Crystal	Space group	Case	Method	Remark	Result	expt.
HfGa2-type TiAl2	-	(001) in-plane biaxial strain of -0.75%	DFT (r2SCAN)	-	strain perpendicular to the (001) plane 0.421 %	-
AgSb2Br12	P-1	(001) in-plane biaxial strain of -1.2%	DFT-LDA	-	electronic density of states near the Fermi level (within about 0.4 eV) 0.618 states/eV per atom	-
Ti2CoPtSi2	R3m	-	PET-OMat-S (machine-learned potential)	-	formation energy per atom -0.5 eV/atom	-
Ta5Rh	Cmmm	-	hybrid DFT (HSE06)	-	calculated energy gap 0.0 eV	-
SrGeS2	P4/mmm	-	PET-OMat-S (machine-learned potential)	-	elastic modulus C44 20.34 GPa; Poisson's ratio from the Hill-averaged bulk and shear moduli 0.254; vL (polycrystal) 5.017 km/s; aggregate shear-wave velocity VS 2.881 km/s; ΘD (elastic) 328.3 K	-
Mg2Ge2NSb3	C2	-	DFT (r2SCAN)	-	formation energy per atom -0.2 eV/atom	-
CaCuO2	Pmmn	-	DFT (r2SCAN)	-	magnetic moment 0.2 μ_B/atom	-
Hf5MoIr4	P4/mmm	-	vdW-DF-cx	-	formation energy per atom -0.8 eV/atom	-
Sr3Sb2O8	R-3m	(0001) in-plane biaxial strain of +1%	DFT (r2SCAN)	-	strain perpendicular to the (0001) plane -0.599 %	-
Lu3IrCo2	P-3m1	-	SevenNet-0 (machine-learned potential)	-	elastic modulus C44 39.68 GPa; Poisson's ratio from the Hill-averaged bulk and shear moduli 0.366; vL (polycrystal) 3.659 km/s; aggregate shear-wave velocity VS 1.685 km/s; ΘD (elastic) 215.4 K	-
monoclinic Ga2S3	Cc	-	PET-OMat-S (machine-learned potential)	-	average volume per atom 23 Å3/atom	volume = 21.34 Å³/atom (294 K, diffraction)
Lu2S3	R-3m	-	r2SCAN+D3(BJ)	-	median optical transition energy 6.164 eV	-
Cs2CdClI3	Immm	-	DFT (PBEsol)	doubtful	hole effective mass (harmonic mean over directions) 1.134 mₑ	-
MnNi5Ga4	P4/mmm	at the lattice parameters of MnNi5Al4	DFT (r2SCAN)	-	magnetic moment 0.4 μ_B/atom	-
LaCeCu2Ge2	P-6m2	-	HSE12s	-	electronic density of states near the Fermi level (within about 0.4 eV) 0.251 states/eV per atom; spin polarization near the Fermi level 11.54 %; maximum atom-resolved spin moment 0.997 Bohr magnetons	-
Fe8Pt6CoPd	P-1	P = 15 GPa	DFT (PBEsol)	-	average volume per atom 12 Å3/atom	-
Pb2SeTe	Pmn21	-	mTASK	-	calculated energy gap 1.5 eV	PbSe0.5Te0.5 (alloy, Fm-3m): band gap = 0.3 eV (300 K, optical gap)
C14H24Ge2	C2/m	P = 4 GPa	DFT-LDA	-	calculated energy gap 4.1 eV	-
CHCl3	P63	P = 8 GPa	r2SCAN+D3(BJ)	-	average volume per atom 15 Å3/atom	-
Fr3CsBrCl3	Amm2	-	DFT (PBEsol)	-	optical constant n at 193 nm 2.070; k at 193 nm 0.426; orientationally averaged refractive index in the long-wavelength limit 1.622	-
Fe3Pd3Pt2Ni2	Pm	+1.8% shear strain between [100] and [010]	SevenNet-l3i5 (machine-learned potential)	-	total energy per atom referenced to zero strain 0.758 meV atom⁻¹; shear stress component 0.953 GPa	-
Mg6Si2NF	Fm-3m	-	LAK	-	calculated energy gap 0.0 eV	-
zinc-blende GaN	F-43m	uniaxially strained by +1.6% along [110]	DFT (r2SCAN)	-	average volume per atom 12 Å3/atom	unstrained GaN (P63mc): volume = 11.52 Å³/atom (diffraction)
Ti3V2Mn3	Immm	-	MACE-MPA-0 (machine-learned potential)	-	lowest ω_opt(Γ) (< 0 if imaginary) 107.9 cm⁻¹	-
ScPtCuGa	F-43m	-	RPA@r2SCAN	-	formation energy per atom -0.7 eV/atom	-
K2CaTiSe4	P-1	ordered variant in P-1	DFT (PBEsol)	-	formation energy per atom -1.4 eV/atom	-
Sc2SbS	Pmmn	-	PET-OMAD-S (machine-learned potential)	-	lowest ω_opt(Γ) (< 0 if imaginary) 76.08 cm⁻¹	-
IrAgCu2	P2/m	-	MACE-MPA-0 (machine-learned potential)	-	average volume per atom 14 Å3/atom	-
Zr5Cu3	P4/mmm	(001) in-plane biaxial strain of +1.5%	MS-PBEl	-	average volume per atom 19 Å3/atom	-
Heusler Ni2CuSn	-	applied [110]–[001] shear of +3%	HSEsol	-	calculated energy gap 0.0 eV	-
C11H24Cl6Ga2Te2	P-1	P = 1 GPa	rVV10	doubtful	hole effective mass (harmonic mean over directions) 5.134 mₑ	-
Sn4Si9C	Cm	+1.6% strain along [001], no Poisson relaxation	DFT (r2SCAN)	-	average nearest-neighbour interatomic distance 2.314 Å; minimum first-shell coordination distance d_min of C 1.941 Å; distance from C to its farthest first-shell neighbor 2.183 Å	-